When monoclinic rubidium chromium oxide (Rb2Cr2O7) (space group #15) (uniaxial [010] strain of -3%) is calculated with LDA, the a is 12.95 Å, the lattice parameter b is 7.098 Å, the unit cell dimension c is 7.508 Å, the mass density is 3.728 g/cm^3, the mean NN distance is 1.832 Å and the shortest center-to-vertex distance in the Rb coordination polyhedron is 2.756 Å. In the lab, Rb2Cr2O7 (C2/c) shows a = 13.33, b = 7.55, c = 7.73 Å (X-ray diffraction, on the paper's own axes). In the lab, unstrained Rb2Cr2O7 (triclinic, P-1) shows a density of 3.125 g/cm³.
When tetragonal lutetium scandium aluminum oxide (Lu2ScAlO6) (space group #87) (under an applied pressure of 16 GPa) is calculated with r2SCAN, the volumetric strain is -6.891 %.
We ran PBE on an atomically thin sheet of indium selenide (InSe) (under an in-plane biaxial strain of +4.8%) and found that its valence band maximum below the vacuum level is 5.75 eV.
We ran PBEsol on tetragonal calcium magnesium lead germanide (Ca2MgPbGe2) (space group #115) (P-4m2 configuration, 33% heteroatomic pairs) and found that its electronic DOS in a window of about ±0.4 eV centered on the Fermi energy is 0.286 states/eV per atom and its E − E(P-4m2 order, 100% unlike pairs) is 72.91 meV/atom.
We ran r2SCAN on K3CoO3 (space group C2/m) and found that its magnetization M is 0.00 μB/atom.
We ran PBE+D3(BJ) on SnGeGaSb3Te8 (space group Pm) (-1.2% uniaxial strain along [010]) and found that its electronic DOS in a window of about ±0.4 eV centered on the Fermi energy is 0.394 states/eV per atom and its uniaxial tensile stress (negative in compression) is -0.556 GPa.
We ran RPBE on an atomically thin sheet of Sc2Se2Te (at the lattice parameters of Ga2Se2Te) and found that its theoretical VBM–CBM gap is 0.75 eV.
When SnSi2C3 (space group Imm2) is calculated with PBE, the mass density is 3.906 g/cm^3, the mean NN distance is 1.838 Å, the a is 2.814 Å, the lattice parameter b is 3.150 Å, the unit cell dimension c is 20.23 Å and the mean bond length between the Sn site and its 2 nearest neighbours is 2.205 Å.